MoRe2Os [Pmm2]; DFT-r2SCAN; TD-DFT reflectivity R at λ = 58.4 nm: 47.0 %; TD-DFT reflectivity R at λ = 30.4 nm: 0.64 %; attenuation length at a wavelength of 58.4 nm from time-dependent DFT: 4.1 nm; attenuation length at a wavelength of 30.4 nm from time-dependent DFT: 15.9 nm
Ti$_5$Ge$_2$N$_8$ [R$\bar{3}$m, no. 166]; DFT-r2SCAN; ratio of the two largest principal plasma energies (smaller/larger): 1; flat-surface solar absorptance: 58 %; visible light transmittance of a film 10 nm thick: 52 %; plasmonic quality factor −ε$_1$/ε$_2$ at 800 nm: 0.00; optical reflectivity at a wavelength of 800 nm: 46 %; polarization-dependent reflectance difference (800 nm): 20 points
ZnBe$_3$Se$_4$ [P$\bar{4}$m2, no. 115], carriers: holes; PBEsol, with HSE06's band energies; relative contribution of acoustic modes to the resistivity of holes, to the nearest 5%: 5 %; HSE06 valence-band density-of-states mass: 0.52 m0
CaTmS2 [Fd-3m]; r2SCAN, for the best-conducting or the mean polarisation; first plasmon energy E$_p$ (best-conducting or mean polarisation): 2.26 eV
PbAl$_2$S$_4$ [Cccm, no. 66]; Meep, on r2SCAN with the gap of HSE06; flat-lens zone efficiency at λ = 532 nm: 66 %
Li2Ca4SbAsO2 [P4/mmm], carriers: both; HSE06 with spin-orbit coupling where it matters, at 300 K; density of states effective mass for electrons m$_{de}$ with the HSE06 hybrid functional: 0.26 m0; m*$_{DOS}$,h (HSE06): 0.32 m0
CsHoCoSe$_3$ [Cmcm, no. 63]; DFT-HSE06 (remark: 4f levels left out); calculated energy band gap: 2.18 eV
HfTi2GeO8 [C2]; DFT-r2SCAN; highest piezoelectric coupling k² for thickness-longitudinal vibration: 3.0 %; piezoelectric charge coefficient d$_{33}$ along the direction of its maximum: 10.0 pC/N; maximum longitudinal piezoelectric stress coefficient: 1.66 C m⁻²; largest transverse piezoelectric stress coefficient e$_{31}$,f of a film clamped in plane: 1.46 C m⁻²; maximum longitudinal piezoelectric voltage coefficient: 53.0 mV m/N; max. harvester FoM e$_{31}$,f²/ε: 12.2 GPa
Au$_6$Sn$_7$Si$_3$P$_{12}$ [Cmm2, no. 35]; r2SCAN+rVV10; E$_f$: -0.10 eV atom⁻¹
MgTiB$_4$ [Pmmm, no. 47]; DFT-r2SCAN; mean atomic volume: 8.9 Å^3/atom
KNa$_3$Ca$_2$Si$_2$S$_8$ [P2, no. 3], temperature: 300; DFT-r2SCAN; lattice thermal conductivity along the c axis at 300 K (BTE, r2SCAN): 0.84 W/m·K
In5S6 [P-3m1]; DFT-r2SCAN; E$_f$: -0.70 eV atom⁻¹ [expt.: In5S6 (phase not stated): formation enthalpy -185 kcal/mol (298 K)]
InZrI$_3$ [P$\bar{3}$1m, no. 162]; DFT-r2SCAN; high-frequency dielectric constant ε$_∞$ (r2SCAN): 6.60
B$_6$TeO$_{12}$ [P6, no. 168], (11$\bar{2}$0) slab; DFT-r2SCAN; VBM depth below vacuum: 7.42 eV
Hf2Zr2CN3 [R-3m]; DFT-r2SCAN; ratio of the two largest principal plasma energies (smaller/larger): 1; flat-surface solar absorptance: 23 %; visible light transmittance of a film 10 nm thick: 76 %; plasmonic quality factor −ε$_1$/ε$_2$ at 532 nm: 2.03; optical reflectivity at a wavelength of 532 nm: 69 %; polarization-dependent reflectance difference (532 nm): 8 points
chalcopyrite ZnGeSb$_2$; DFT-HSE06; E$_f$: -0.07 eV atom⁻¹
rhombohedral perovskite lanthanum aluminium oxide; an optimally tuned hybrid with spin-orbit coupling; calculated energy band gap: 6.09 eV [expt.: band gap 5.6 eV (single crystal, optical measurement)]
Cs2LiTaO4 [Pca21]; PBE0; mean atomic volume: 19.8 Å^3/atom
BaLaSbSe [R3m, no. 160]; DFT-HSE06; calculated energy band gap: 0.76 eV
Lu$_7$BiMo$_4$O$_{24}$ [P1, no. 1], (100) slab; r2SCAN+U; surface energy σ: 0.94 J m⁻²
ScZrN [P$\bar{6}$m2, no. 187]; r2SCAN+rVV10, from the optical spectrum; ω$_p$,intra: 2.19 eV
CoOs$_2$As$_6$ [P$\bar{1}$, no. 2], gap: HSE06, wavelength: 248, thickness: 500; r2SCAN with independent particles and HSE06's gap; variation of the optical absorption onset with polarisation: 0.14 eV; abs. coeff. (248 nm): 165.49 per μm; maximum theoretical power conversion efficiency (PCE) of a solar absorber layer 500 nm thick: 24.5 %; ion-clamped dielectric constant within the independent-particle approximation (IPA): 18.38
ZnInGa$_2$ [P4$_2$/mnm, no. 136]; DFT-r2SCAN; ρ: 6.18 g cm⁻³; cohesive energy (E$_{coh}$): 2.23 eV atom⁻¹; density of states at the Fermi level: 0.267 per eV per atom
Mg$_2$Cr$_3$VO$_8$ [R$\bar{3}$m, no. 166]; r2SCAN+U; rigidity modulus: 73 GPa; E-modulus: 194 GPa